PW91 gives the (10-10) surface of NaBaP [P-62m] (20.4 Å film) a calculated band gap of 0.80 eV.
PBEsol gives the (11-20) surface of AgBiAsI [R3m] (12.5 Å film) (remark: doubtful: the cells may differ in a second way, such as a distortion that only some of them made, so their differences needn't come from the stated change) a VBM depth below vacuum of 4.97 eV.
non-SCC DFTB (tight binding) predicts that alpha-quartz SiO₂ [P3₂21, no. 154] has a V/N of 12.3 Å^3/atom. Experiment gives it a volume of 12.58 Å³/atom (diffraction).
GW (G0W0@PBE) predicts that GaAl₂InO₆ [R3, no. 146] has a calculated band gap of 5.18 eV.
PBEsol predicts that the (0001) surface plane of A-type Sc₂O₃ (16.6 Å thick film) has an electron affinity χ of 3.24 eV.
PBEsol gives Co_Ir in IrMo₃ [Pm3̄n, no. 223] (1 of 8 replaced) a density of states within about 0.4 eV of the Fermi energy of 1.080 states/eV per atom, a spin polarization near the Fermi level of -3.04 % and a M_tot per cell of 1.908 Bohr magnetons.
PBEsol predicts that ZnSiO₃ [C2/m, no. 12] has a lowest Γ-point phonon frequency excluding acoustic modes (imaginary reported as negative) of 108.0 1/cm.
PBE gives β-TiCl₃ (remark: doubtful) a density of states within about 0.4 eV of the Fermi energy of 0.479 states/eV per atom.
PBE gives chalcopyrite CuAlS2 [I-42d] a mass density of 3.419 g/cm³, a mean nearest-neighbour (NN) spacing of 2.291 Å, a length of lattice vector a of 5.336 Å, a c-axis length of 10.55 Å and an average distance d_avg from Al to the 4 nearest atoms of 2.280 Å. Experimentally, it has a density of 3.47 g/cm³ (chalcopyrite) and a = 5.312, c = 10.42 Å (diffraction).
LDA predicts that the (110) surface plane of osbornite (TiN) (10.4 Å thick film) has a density of states within about 0.2 eV of the Fermi energy of 0.440 states/eV per atom.
PBE gives the (112̄0) surface plane of MoWN₂ [P6₃/mmc, no. 194] (4.3 Å thick film) a mean nearest-neighbour (NN) spacing of 2.077 Å, a slab thickness between the outermost nuclei of 2.724 Å and a minimum distance between any two atoms of 2.032 Å.
PBE gives neutral sulfur on the rhenium site in NbRe3S4Te4 [#160] (24-atom cell) a density of states within about 0.4 eV of the Fermi energy of 0.392 states/eV per atom.
PBE predicts that Sb_Mg in ZnMgSe₂ [R3m, no. 160] (1 of 7 replaced) has a M_tot per cell of 0.924 Bohr magnetons and a largest local magnetic moment (spin contribution) of 0.206 Bohr magnetons.
LDA gives GaInAsSb [R3m, no. 160] a density of states within about 0.2 eV of the Fermi energy of 0.097 states/eV per atom.
PBE predicts that the (110) surface plane of ZrGeSi [F222, no. 22] (8.9 Å thick film) has a density of states within about 0.4 eV of the Fermi energy of 0.576 states/eV per atom.
revPBE gives F_O (next to 3 Mg and 3 Zn) in ZnMg₃O₄ [R3̄m, no. 166] (1 of 16 replaced) a calculated max. energy gap near EF of 2.791 eV and a calculated gap between the highest occupied and lowest unoccupied levels of 0.000 eV.
rev-vdW-DF2 gives a neutral Cu interstitial in PbBi2Te4 [R3m] (28-atom cell) a calculated gap between the highest occupied and lowest unoccupied levels of 0.000 eV.
RPBE gives P_O (next to 2 Zr) in ZrHfBa₂O₆ [P4/mmm, no. 123] (1 of 18 replaced) (remark: doubtful: it includes the strain energy of another functional's geometry) an energy of substitution of 7.16 eV.
HSE06@PBE gives the (100) surface plane of In₃P₂As [Imm2, no. 44] (4.2 Å thick film) an electron affinity χ of 3.37 eV.
HSE06@PBE predicts that Cs3RbH4 [Pm-3m] has a calculated band gap of 2.64 eV.
optB88-vdW predicts that Cl substituting for S (site 1 of 4) in Ta3NbS8 [Pmm2] (1 in 16) has a density of states within about 0.4 eV of the Fermi energy of 0.556 states/eV per atom.
PBE predicts that Be substituting for Ga (next to 3 As and 1 P) in Ga5PAs4 [I-4] (1 in 15) has a length of lattice vector a of 8.966 Å, a c-axis length of 5.627 Å, an average bond length at the dopant site (4 nearest neighbors) of 2.272 Å and a relative change in volume per atom of -2.113 %.
PBE predicts that the (0001) surface plane of hexagonal TaSi₂ (8.7 Å thick film) has a workfunction of 4.16 eV. In the lab, TaSi2 (P6222) shows a work function of 4.71 eV (298 K).
r²SCAN+D3(BJ) gives a 2D slab of tetradymite-type Sb₂SeTe₂ [R3̄m, no. 166] (1-layer slab) a VBM depth below vacuum of 5.01 eV.